Computed values

When GeSi<sub>2</sub> (space group Cm) (ε_[010] = +1.6%, uniaxial) is calculated with DFT (PBE), the average volume per atom is 23 Å^3/atom.

We ran PET-OMat-S+D3(BJ) (machine-learned potential) on Li4RuIrO6 (space group C2) (+0.8% biaxial strain in the (010) plane) and found that its average volume per atom is 9 Å^3/atom.

When ordered Rb<sub>0.5</sub>Li<sub>0.5</sub>F (space group C2/c) (ε_[100] = -1%, uniaxial) is calculated with DFT (PBEsol), the average volume per atom is 15 Å^3/atom. Experimentally, unstrained Rb0.5Li0.5F (C2/c) has a volume of 15.92 Å³/atom (diffraction).

When fcc tantalum is calculated with DFT (PBE), the average volume per atom is 19 Å^3/atom. Measurements on Ta (P-421m) find a volume of 18.34 Å³/atom (diffraction).

We ran DFT (PBEsol) on SrHF (space group F-43m) (-0.75% biaxial strain in the (001) plane) and found that its average volume per atom is 16 Å^3/atom.

When La3Co2 (space group R-3) is calculated with DFT (r2SCAN), the average volume per atom is 25 Å^3/atom.

We ran DFT (r2SCAN) on Pb<sub>2</sub>SnSeTe<sub>2</sub> (space group Cm) ((100) in-plane biaxial strain of -1.5%) and found that its average volume per atom is 32 Å^3/atom.

We ran DFT (PBE) on WTiO<sub>4</sub> (space group Cmmm) ((100) in-plane biaxial strain of -1.5%) and found that its average volume per atom is 11 Å^3/atom.

When YSc<sub>2</sub>In<sub>2</sub>N<sub>5</sub> (space group Amm2) is calculated with DFT (PBEsol), the average volume per atom is 12 Å^3/atom.

We ran rigid-ion Morse (force field) on ordered Mg<sub>2</sub>Ge<sub>0.5</sub>Si<sub>0.5</sub>O<sub>4</sub> (space group F-43m) and found that its average volume per atom is 10 Å^3/atom.

We ran DFT (PBEsol) on NiAl<sub>2</sub> (space group I4/mmm) ((001) in-plane biaxial strain of +1%) and found that its average volume per atom is 13 Å^3/atom.

When ordered AlSe<sub>0.25</sub>S<sub>0.75</sub> (space group Pm) is calculated with DFT (PBEsol) (remark: doubtful), the average volume per atom is 23 Å^3/atom.

We ran MACE-MPA-0 (machine-learned potential) on NbO2 (space group I41/a) (+0.75% biaxial strain in the (001) plane) and found that its average volume per atom is 12 Å^3/atom.

We ran DFT (PBEsol) on ZnPb<sub>3</sub> (space group Fm-3m) and found that its average volume per atom is 27 Å^3/atom.

When tetragonal strontium hafnate (space group I4/mcm) is calculated with DFT (r2SCAN), the average volume per atom is 14 Å^3/atom.

We ran PBE+D3(BJ) on SbVBr<sub>8</sub> (space group P2) ((010) in-plane biaxial strain of -1.5%) and found that its average volume per atom is 30 Å^3/atom.

We ran DFT (PBE) on InScN2 (space group P3m1) and found that its average volume per atom is 15 Å^3/atom.

When MnN<sub>2</sub>O<sub>6</sub> (space group Pa-3) (ε_[111] = +2%, uniaxial) is calculated with PET-OMat-S (machine-learned potential), the average volume per atom is 13 Å^3/atom. When unstrained MnN2O6 (Pa-3) is measured, the volume is 11.85 Å³/atom (diffraction).

When ordered CdS<sub>0.75</sub>Se<sub>0.25</sub> (space group P3m1) is calculated with Stillinger-Weber (force field), the average volume per atom is 26 Å^3/atom.

When In2NiSn (space group P3m1) (at 2 GPa) is calculated with DFT (PBE), the average volume per atom is 22 Å^3/atom.

We ran SevenNet-l3i5 (machine-learned potential) on YFe<sub>2</sub> (space group P6<sub>3</sub>/mmc) ((0001) in-plane biaxial strain of +2.25%) and found that its average volume per atom is 17 Å^3/atom.

When GeSSe (space group P3m1) is calculated with DFT-LDA, the average volume per atom is 20 Å^3/atom.

When 211 MAX phase Ti<sub>2</sub>AlC is calculated with PET-MAD-S 1.6 (machine-learned potential), the average volume per atom is 14 Å^3/atom.

When ordered GeS<sub>0.25</sub>Se<sub>0.25</sub>Te<sub>0.5</sub> (space group Pmm2) is calculated with DFT (PBE), the average volume per atom is 25 Å^3/atom.

We ran MACE-MPA-0 (machine-learned potential) on SrFe<sub>2</sub>HfO<sub>6</sub> (space group R3) ((0001) in-plane biaxial strain of +3%) and found that its average volume per atom is 13 Å^3/atom.

When Re1 S2 Te2 V1 (space group P-6m2) is calculated with rev-vdW-DF2, the average volume per atom is 21 Å^3/atom.

When LaTaO<sub>4</sub> (lanthanum tantalate) (space group Cmmm) is calculated with DFT (r2SCAN), the average volume per atom is 15 Å^3/atom. In the lab, LaTaO4 (Cmc21) shows a volume of 13.70 Å³/atom (diffraction).

When AlYO3 (space group P3m1) (at 6 GPa) is calculated with vdW-DF-cx, the average volume per atom is 11 Å^3/atom. Measurements on AlYO3 (P63/mmc) at ambient pressure find a volume of 12.34 Å³/atom (diffraction).

When Si2GeSn (space group Cm) (-1% biaxial strain in the (001) plane) is calculated with DFT (PBE), the average volume per atom is 25 Å^3/atom.

We ran DFT (PBE) on ordered CuTa<sub>0.5</sub>Nb<sub>0.5</sub>S<sub>3</sub> (space group Pmc2<sub>1</sub>) (ε_[010] = +1.6%, uniaxial) and found that its average volume per atom is 20 Å^3/atom.

When Ga<sub>2</sub>AsCl (space group Pmn2<sub>1</sub>) ((001) in-plane biaxial strain of +2%) is calculated with PET-MAD-S 1.6 (machine-learned potential), the average volume per atom is 27 Å^3/atom.

When BiTaTe4 (space group Pmn21) (+0.8% biaxial strain in the (001) plane) is calculated with PBE+D3(BJ), the average volume per atom is 31 Å^3/atom.